DFT results

Crystal, Symmetry, System, measured, Theory, Result
RbBe2BO3F2, R32, -, optical gap 7.75 eV (UV absorption edge), HSE06@PBE, "calculated direct gap Eg,dir 7.929 eV"
monoclinic RhCo7, "C2/m, no. 12", +2% uniaxial strain along [001], -, PBEsol, maximum first-shell Co–neighbour separation r_max 2.546 Å; average lateral strain -0.558 %